Computed values

According to PET-OMat-S (machine-learned potential), InLuSr2Te4 (Imma) (C2/m configuration, 46% heteroatomic pairs) has an atomic volume of 35.2 Å³ per atom.
At the SevenNet-l3i5 (machine-learned potential) level, PdIrCoY4 (P2/m) shows an atomic volume of 23.2 Å³ per atom.
At the DFT (PBEsol) level, rock-salt neptunium mononitride shows an atomic volume of 13.8 Å³ per atom.
At the DFT-LDA level, osmium(VI) fluoride (OsF6) (P-31m) shows an atomic volume of 11.3 Å³ per atom. When OsF6 (Pnma) is measured, the volume is 14.16 Å³/atom (diffraction).
According to r2SCAN meta-GGA, Mn2Pd3Ag4Au2 (C2/m) (spins alternating (001) planes) has an atomic volume of 16.2 Å³ per atom.
At the r2SCAN meta-GGA level, Al3Ni3Ru2Si2 (Amm2) (under biaxial strain of +1% in the (001) plane) shows an atomic volume of 12.1 Å³ per atom.
At the HSEsol level, InPdMg5 (P4/mmm) shows an atomic volume of 20.8 Å³ per atom.
According to HSE03, C1b SnPtMn has an atomic volume of 20.4 Å³ per atom. In the lab, it shows a volume of 20.47 Å³/atom (diffraction).
At the EAM (force field) level, CoTa2 (I4/mcm) (-1.6% axial strain in the [001] direction) shows an atomic volume of 15.6 Å³ per atom. When unstrained CoTa2 (I4/mcm) is measured, the volume is 15.49 Å³/atom (diffraction).
According to DFT (PBEsol), Ga2Ir4Sr4SiGe (I4mm) has an atomic volume of 22.5 Å³ per atom.
According to EAM (force field), Al3AgCu3 (P1) (P1 configuration, 50% heteroatomic pairs) has an atomic volume of 15.0 Å³ per atom.
According to HSE06+D3, CO2 (P42/mnm) (at 4 GPa) has an atomic volume of 11.8 Å³ per atom. Experiment gives CO2 (Pa-3) at ambient pressure a volume of 14.82 Å³/atom (150 K, diffraction).
At the MS0 level, RbKCs2Te6 (Cm) shows an atomic volume of 43.8 Å³ per atom.
At the r2SCAN meta-GGA level, Ni5RuWNb (Pmm2) shows an atomic volume of 12.3 Å³ per atom.
At the r2SCAN meta-GGA level, NiPtBa2O6 (Fm-3m) shows an atomic volume of 13.0 Å³ per atom.
According to HSE06 hybrid DFT, TaSb (P213) has an atomic volume of 19.6 Å³ per atom.
According to HSE06 hybrid DFT, ZnAg2La4Mg (R-3m) has an atomic volume of 28.9 Å³ per atom.
At the vdW-DF3-opt2 level, C2H6Hg (P21/c) shows an atomic volume of 10.7 Å³ per atom.
At the PET-OMat-S (machine-learned potential) level, Co5NiMoTi (Pmm2) shows an atomic volume of 11.7 Å³ per atom.
According to DFT (PBEsol), AlNiCoNb (F-43m) (under biaxial strain of -1% in the (001) plane) has an atomic volume of 12.8 Å³ per atom.
At the HSE06 hybrid DFT level, CuCo2Ca2 (Immm) (remark: doubtful) shows an atomic volume of 21.2 Å³ per atom.
At the PET-OMat-S (machine-learned potential) level, GaCdAg2La4 (R-3m) shows an atomic volume of 28.5 Å³ per atom.
At the DFT (PBEsol) level, Co3PdTe8 (C2/m) (-0.8% uniaxial strain along [010]) shows an atomic volume of 22.2 Å³ per atom.
According to rev-vdW-DF2, pyrite-type RuS2 (Pa-3) has an atomic volume of 14.9 Å³ per atom. In experiments on it, the volume is 14.72 Å³/atom (diffraction).
At the PET-OMat-S (machine-learned potential) level, NiPd2Fe3 (Imma) (under biaxial strain of -0.8% in the (001) plane) shows an atomic volume of 12.9 Å³ per atom.
At the OFR2 level, ZnCdSi2O6 (P3m1) shows an atomic volume of 10.3 Å³ per atom.
At the DFT (PBEsol) level, Pt4GeTe5 (R-3m) shows an atomic volume of 21.5 Å³ per atom.
According to DFT (PBEsol), Pt3AgCu4In4 (P3m1) has an atomic volume of 15.8 Å³ per atom.
According to DFT-LDA, silicon(IV) oxide (SiO2) (P6_222) has an atomic volume of 13.4 Å³ per atom. As measured, it has a volume of 13.23 Å³/atom (diffraction).
At the r2SCAN meta-GGA level, CuRhCa3 (P2_1/m) (under biaxial strain of -1.6% in the (100) plane) shows an atomic volume of 24.3 Å³ per atom.
At the PET-OMAD-S (machine-learned potential) level, Pb2Sr (P2_1/m) shows an atomic volume of 33.8 Å³ per atom.
At the SevenNet-0 (machine-learned potential) level, NiZr2S4 (Cm) shows an atomic volume of 19.6 Å³ per atom.